First-principles data

HSE run on Li2ClI (R-3m), (11-20) surface, 10.0 Å film finished: calculated direct band gap = 4.553 eV
HSEsol run on rock-salt YbS (Fm-3m), (001) surface, 17.0 Å film (remark: 4f levels left out) finished: calculated direct band gap = 2.718 eV
HSEsol run on Bi2Te3 (R-3m) finished: calculated direct band gap = 0.498 eV [experiment: smallest direct gap = 0.18 eV]
HSEsol run on AlGaInAs3 (P3m1), (11-20) surface plane, 10.3 Å thick layer finished: calculated direct band gap = 1.752 eV
HSE run on In2S3 (R-3), (11-20) surface plane, 6.5 Å thick layer finished: calculated direct band gap = 2.800 eV [experiment: bulk In2S3 (β, I41/amd): smallest direct gap = 2.03 eV (300 K, optical)]
HSE run on In2TeSe (R3m) finished: calculated direct band gap = 0.662 eV
HSE06@PBE run on GaTe (R3m) finished: calculated direct band gap = 0.883 eV [experiment: GaTe (P63/mmc): smallest direct gap = 1.45 eV (film, optical transmission)]
HSE06@PBE run on Mg5ZnO6, (100) film, about 13 Å thick, with Sn for the outermost Mg finished: calculated direct band gap = 3.074 eV
GGA-PBEsol run on rock salt PbS, (110) surface plane, 4.2 Å thick layer finished: calculated direct band gap = 1.917 eV [experiment: bulk PbS (rocksalt, Fm-3m): smallest direct gap = 0.41 eV (300 K, direct)]
HSE06@PBE run on beta-Si3N4, (0001) surface plane, 4.4 Å thick layer finished: calculated direct band gap = 2.782 eV [experiment: bulk Si3N4 (Fd-3m): band gap = 5.05 eV]
HSE run on hexagonal diamond Si (P63/mmc), (11-20) surface, 9.5 Å film, hydrogen-capped finished: calculated direct band gap = 2.244 eV [experiment: bulk Si (Fd-3m): smallest direct gap = 3.4 eV (298 K, at Γ)]
HSE06@PBE run on ordered Ge0.5Si0.5O2 (P21/c), (010) surface plane, 10.9 Å thick layer finished: calculated direct band gap = 4.578 eV
LDA run on ordered In0.5Ga0.5P (Pmn21), (100) surface plane, 6.1 Å thick layer finished: calculated direct band gap = 1.403 eV [experiment: bulk In0.5Ga0.5P (alloy, F-43m): band gap = 1.9 eV (298 K, direct, random alloy (disordered Ga/In))]
GGA-PBEsol run on ordered Hf0.5Ti0.5O2 (P21), (001) surface plane, 15.2 Å thick layer finished: calculated direct band gap = 2.553 eV
GGA-PBE run on ordered AlP0.6As0.4 (Imm2), (100) surface plane, 5.9 Å thick layer finished: calculated direct band gap = 0.531 eV
HSE06@PBE run on SiO2, (0001) surface slab, ~7 Å thick finished: calculated direct band gap = 5.451 eV
HSE run on CdO (F-43m), (110) surface, 10.6 Å film finished: calculated direct band gap = 1.483 eV [experiment: CdO (Fm-3m): smallest direct gap = 2.26 eV (polycrystal, optical, degenerate n-type, annealed at 900 C, Burstein shifted, photocurrent spectroscopy)]
HSE06@PBE run on ZrS2 (P21/c) finished: calculated direct band gap = 1.932 eV
PW91 run on GaInBP3 (P3m1), (11-20) surface plane, 7.5 Å thick layer finished: calculated direct band gap = 1.089 eV
r²SCAN run on ordered In0.8Ga0.2As0.4Sb0.6 (R3m), (11-20) surface plane, 4.4 Å thick layer finished: calculated direct band gap = 1.709 eV
HSE06@PBE run on GeSi3 (Pmc21), (010) surface, 13.4 Å film, hydrogen-capped finished: calculated direct band gap = 1.324 eV
GGA-PBEsol run on rock-salt BaTe (Fm-3m), (110) surface, 4.9 Å film finished: calculated direct band gap = 2.388 eV
HSE06@PBE run on ordered Hf0.5Zr0.5O2 (Pmmn), (010) surface plane, 3.6 Å thick layer finished: calculated direct band gap = 5.596 eV
rev-vdW-DF2 run on SnPbO2 (P21/m) finished: calculated direct band gap = 1.705 eV
HSE06@PBE run on HfGeO4 (Cmmm), (100) surface plane, 13.1 Å thick layer finished: calculated direct band gap = 2.675 eV
HSE run on zinc-blende CdS (F-43m), (110) surface, 16.7 Å film finished: calculated direct band gap = 2.358 eV [experiment: bulk CdS (sphalerite, F-43m): band gap = 2.4 eV]
PBE0@PBE run on fluorite CdF2, (110) surface plane, 9.5 Å thick layer finished: calculated direct band gap = 5.994 eV [experiment: bulk CdF2 (Fm-3m): smallest direct gap = 8.7 eV]
r²SCAN+rVV10 run on marcasite-type FeP2 finished: calculated direct band gap = 0.883 eV
non-SCC DFTB+LJ (tight binding) run on rhombohedral BN, freestanding sheet, 3-layer-thick film finished: calculated direct band gap = 3.935 eV [experiment: BN (hexagonal (h-BN), P63/mmc): smallest direct gap = 6.45 eV (film, doped, 300 K, photocurrent excitation spectroscopy)]
GGA-PBEsol run on ordered NaMgSb0.5As0.5 (Pmma) finished: calculated direct band gap = 1.000 eV
HSE06@PBE run on Ir2SbAsS2 (P21), (001) surface, 11.8 Å film finished: calculated direct band gap = 1.027 eV
HSE03 run on InGaSe2 (P-3m1), sheet, 1 layer finished: calculated direct band gap = 2.341 eV